Cd₂ZnS₃ (P3m1) by mTASK -> calculated direct gap Eg,dir 3.052 eV
RbAlSi (P6₃/mmc) by r2SCAN+D3(BJ) -> calculated direct gap Eg,dir 0.848 eV
GaBP2 (R3m) by OFR2 -> calculated direct gap Eg,dir 1.333 eV
ordered Cs₀.₅Rb₀.₅S (Imm2) by HSE -> calculated direct gap Eg,dir 3.002 eV
Ag₂VPO₆ (C2/m), -2% biaxial strain in the (010) plane by r²SCAN -> calculated direct gap Eg,dir 1.934 eV
zinc-blende ZnSe (F4̄3m), -1.5% uniaxial strain along [001] by SOGGA -> calculated direct gap Eg,dir 1.247 eV [experiment: unstrained ZnSe (zincblende, F-43m): band gap = 2.67 eV]
ordered HgS₀.₈Te₀.₂ (P3m1) by CAM-B3LYP -> calculated direct gap Eg,dir 1.630 eV
ordered Si₀.₁Ge₀.₉ (I4̄m2), +1.6% uniaxial strain along [110], other dimensions held by GGA-PBEsol (remark: doubtful: the gap is so narrow that the bands may be crossed or inverted) -> calculated direct gap Eg,dir 0.051 eV
wurtzite gallium monophosphide (P6₃mc), -1.5% biaxial strain in the (11-20) plane by r²SCAN -> calculated direct gap Eg,dir 1.593 eV [experiment: GaP (P63mc): band gap = 2.19 eV (nanostructure, film, 10 K, photoluminescence excitation)]
Cd₂La₂CuAgP₄ (Cm) by HSE12 -> calculated direct gap Eg,dir 1.112 eV, harmonic average of the effective mass of holes over crystal directions 0.245 m_e
Rb₂CaMgAs₂ (P4̄m2) by GGA-PBEsol -> calculated direct gap Eg,dir 1.223 eV
rock-salt magnesium selenide, +3.6% uniaxial strain along [001] by HSE -> calculated direct gap Eg,dir 3.245 eV [experiment: unstrained MgSe (zinc blende, F-43m): band gap = 4.05 eV (300 K)]
Mg2CdO3 (P-3m1), at 2 GPa by GW (G0W0@r2SCAN) -> calculated direct gap Eg,dir 4.257 eV
ScInSb₂S₆ (R3m), +3% biaxial strain in the (0001) plane by PBE0 -> calculated direct gap Eg,dir 1.720 eV
ordered CdS₀.₂₅Te₀.₇₅ (Amm2) by evGW0@r2SCAN -> calculated direct gap Eg,dir 1.137 eV
β-mercury diiodide, at 2 GPa by DD-PBE0 -> calculated direct gap Eg,dir 2.765 eV [experiment: HgI2 (tetragonal, P42/nmc) at ambient pressure: band gap = 2.13 eV (300 K, direct)]
3R-tungsten(IV) selenide (R3m), +1% biaxial strain in the (0001) plane by HSE06+D3(BJ) -> calculated direct gap Eg,dir 2.110 eV, ΔE vs. the undeformed cell 3.006 meV/atom, mean in-plane normal stress in the tension-positive convention 2.627 GPa [experiment: unstrained WSe2 (P63/mmc): smallest direct gap = 1.62 eV (300 K, piezoreflectance)]
TlGa₂Al₃As₆ (P3m1) by HISS -> calculated direct gap Eg,dir 1.172 eV, harmonic average of the effective mass of holes over crystal directions 0.229 m_e
ordered Hf₀.₅Ti₀.₅SiS₄ (I4̄m2), -0.75% uniaxial strain along [100] by TASK -> calculated direct gap Eg,dir 1.492 eV
ZnGa₂Se₄ (zinc selenogallate) (P4̄2m) by PBEsol+D3(BJ) -> calculated direct gap Eg,dir 1.177 eV [experiment: ZnGa2Se4 (defective stannite, I-42m): band gap = 2.32 eV (single crystal, 298 K, optical absorption)]
Ag3AuTe2 (R32) by HSE -> calculated direct gap Eg,dir 1.769 eV [experiment: Ag3AuTe2 (cubic petzite, I4132): band gap = 0.58 eV (powder, 300 K, UV-Vis-NIR diffuse reflectance)]
YIn2AlN4 (Pm) by rMS-RPBEl -> calculated direct gap Eg,dir 0.990 eV
ordered Ga₀.₂₅Al₀.₇₅N (Cm) by r2SCAN+D3(BJ) -> calculated direct gap Eg,dir 4.120 eV [experiment: Ga0.25Al0.75N (alloy, wurtzite, P63mc): band gap = 5.25 eV (film, 300 K, deep-UV photoluminescence)]
MgCd2Se3 (Cc) by DD-r2SCANH -> calculated direct gap Eg,dir 2.746 eV
PbBrI (R3̄m), at 3 GPa by HSE06+D3 -> calculated direct gap Eg,dir 2.593 eV
Ga₂CO (P4̄m2), on the lattice of Al2CO by HSE -> calculated direct gap Eg,dir 2.162 eV
half-Heusler ScAuSn, -1% uniaxial strain along [001] by r²SCAN -> calculated direct gap Eg,dir 1.416 eV
Pb₂MgSnTe₄ (R3m), +2% biaxial strain in the (11-20) plane, other dimensions held by GGA-PBEsol -> calculated direct gap Eg,dir 0.551 eV
RbKPtC₂ (P3m1) by GW (G0W0@r2SCAN) -> calculated direct gap Eg,dir 1.831 eV
CsAuCdSe₂ (Cmme), +1.5% biaxial strain in the (001) plane by RS-DDH -> calculated direct gap Eg,dir 3.566 eV
Rb₂PdC₂ (P3̄m1), on the lattice of K2PdC2 by HSE -> calculated direct gap Eg,dir 2.620 eV [experiment: unstrained Rb2PdC2 (P-3m1): smallest direct gap = 2.77 eV (powder, diffuse reflectance)]
ordered Rb₀.₅Cs₀.₅HgAs (P3̄m1) by PBE0 (remark: doubtful: the k-mesh, or the interpolation on it, may be too coarse) -> calculated direct gap Eg,dir 0.451 eV